According to DFT-r2SCAN, ordered Hg0.75Zn0.25S0.25Te0.75 (space group R3m) ((11-20) in-plane biaxial strain of +2.4%) has an average volume per atom of 31.9 Å³ per atom.
According to DFT-PBEsol, TaW2B6 (space group R-3m) (-0.5% uniaxial deformation along [11-20]) has an average volume per atom of 8.8 Å³ per atom.
According to r2SCAN+D3(BJ), palladium ditelluride (PdTe2) (space group P-3m1) has an average volume per atom of 24.3 Å³ per atom. Experimentally, it has a volume of 23.90 Å³/atom (113 K, diffraction).
According to DFT-HSE06, Cu2ZnSiSSe3 (space group Cm) ((001) in-plane biaxial strain of +1.6%) has an average volume per atom of 20.9 Å³ per atom.
According to DFT-PBEsol, infinite-layer SrCuO2 ((001) in-plane biaxial strain of +0.8%) has an average volume per atom of 13.2 Å³ per atom.
According to DFT-r2SCAN, Ti6Sn2O (space group P-3m1) has an average volume per atom of 16.0 Å³ per atom.
At the DFT-PBEsol level, Zn6S3Se2Te (space group P3m1) (+1.5% biaxial strain in the (0001) plane) shows an average volume per atom of 22.1 Å³ per atom.
At the SCAN+rVV10 level, ZrVS3Se (space group P3m1) shows an average volume per atom of 21.3 Å³ per atom.
At the DFT-r2SCAN level, Mn2OsSi (space group F-43m) (remark: not the ground state; doubtful: the run may have ended in a false, metastable or unconverged electronic or spin state) shows an average volume per atom of 13.4 Å³ per atom.
At the HISS level, Zr3BN (space group R-3) shows an average volume per atom of 15.5 Å³ per atom.
At the PET-OMAD-S (machine-learned potential) level, LuRu (space group Pm-3m) shows an average volume per atom of 17.8 Å³ per atom. In the lab, it shows a volume of 18.45 Å³/atom (diffraction).
At the DFT (LDA) level, magnesium germanium arsenide (MgGeAs2) (space group I-42d) shows an average volume per atom of 23.9 Å³ per atom.